DFT results

hybrid DFT (HSE06) gives triclinic Mn3As2O8 [P-1] (remark: not the ground state) a maximum local spin moment of 4.379 μB.

DFT-PBEsol gives rhombohedral Mg4Pd3Cu [R-3m] an elastic stiffness constant C33 of 179.3 GPa, an elastic stiffness constant C44 of 26.22 GPa, a ν_H of 0.364, a longitudinal wave velocity of the polycrystalline aggregate of 4.585 km/s, a polycrystalline shear wave velocity of 2.122 km/s and a Debye temperature from elastic constants of 285.6 K.

B3PW91 predicts that trirutile ZnTa2O6 (biaxially strained by +0.5% in the (100) plane) has a calculated minimum direct energy gap of 4.702 eV and an optical transition energy (median) of 9.026 eV. When unstrained ZnTa2O6 (Pbcn) is measured, the band gap is 4.36 eV.

hybrid DFT (HSE06) gives rhombohedral MgCdCl2 [R-3m] (remark: doubtful: it includes the strain energy of another functional's geometry) a formation energy of -1.35 eV atom⁻¹.

DFT (r2SCAN) gives orthorhombic MoWCo4Ni2 [Cmmm] (biaxially strained by -2.4% in the (010) plane) a volume of 11.1 A^3/atom.

hybrid DFT (HSE06) predicts that monoclinic CaS2O5 [C2/c] (keeping the CaSe2O5 lattice) has a calculated minimum direct energy gap of 5.250 eV.

hybrid DFT (HSE06) predicts that AlB2-type CrB2 (biaxially strained by +1% in the (0001) plane) has a N(E) within ~0.2 eV of E_F of 0.175 states/eV per atom, a spin polarization around the Fermi energy of 7.13 % and a maximum local spin moment of 2.484 μB. When CrB2 (P6/mmm) is measured, the ordered moment is 0.5 μB (for Cr, in a cycloidal order, by neutron scattering, on a very thin sample).

DFT-PBEsol predicts that cubic La3Ag3Bi4 [I-43d] has a formation energy of -0.68 eV atom⁻¹.

PET-OMat-S (machine-learned potential) predicts that tetragonal DyRu2Pb2 [I4/mmm] has a formation energy of 0.25 eV atom⁻¹.

DFT-PBEsol gives Ba3Au4In2 [C2/m] (-2.4% uniaxial strain along [010]) a calculated VBM–CBM gap of 0.00 eV.

DFT (r2SCAN) predicts that hexagonal WMo2Se6 [P-6m2] has a calculated VBM–CBM gap of 1.13 eV.

r2SCAN+rVV10 gives monoclinic MgZn2Cl6 [C2/m] (keeping the MgMn2Cl6 lattice) an incompressibility of 20 GPa.